Calculated properties

According to PBEsol, La1 O2 Sb1 Y1 in I4mm, #107 (remark: without LO-TO splitting) has a highest-frequency Γ mode without LO–TO splitting of 492 cm-1.
According to WC, ZnTe in P6422 (+2.4% biaxial strain in the (11-20) plane) has a theoretical direct band gap of 0.272 eV. In experiments on unstrained ZnTe (sphalerite, F-43m), the band gap is 2.25 eV (at Γ).
At the HSE06 level, cubic monostrontium ruthenate shows a volume of 12 Å3/atom. Experiment gives SrRuO3 (Pnma) a volume of 12.08 Å³/atom (diffraction).
According to SevenNet-l3i5 (machine-learned potential), Cs1 Li2 Rb1 Te2 in P4mm, #99 has a softest optical mode frequency at q = 0 (negative if unstable) of 43.51 cm-1.
According to SevenNet-l3i5 (machine-learned potential), Al1 N2 Sc1 in Pmmn, #59 (+1.5% [100] uniaxial strain) has an elastic strain energy of 2.556 meV/atom and a σ_uniaxial (tensile > 0) of 5.369 GPa.
At the PBEsol level, CaPt3P in P4mm shows a ρ of 12.71 g/cm³, an average nearest-neighbor distance of 2.407 Å, a cell parameter a of 3.982 Å, a length of lattice vector c of 5.408 Å and an average of the 16 shortest interatomic distances from the Ca site of 3.199 Å.
At the PBEsol+SOC level, Fe2NiGa inverse Heusler alloy (fixed Fe2NiSi cell) shows a net spin moment of 1.2 μB/atom. Experimentally, unstrained Fe2NiGa (inverse Heusler, Hg2CuTi type, F-43m) has a saturation moment per atom of 1.222 μB (SQUID magnetometry).
According to HSE06, Ba2 Bi1 N1 Sr1 in P4/mmm, #123 (remark: doubtful: the gap is so narrow that the bands may be inverted) has an electron effective mass m* of 0.12 m_0.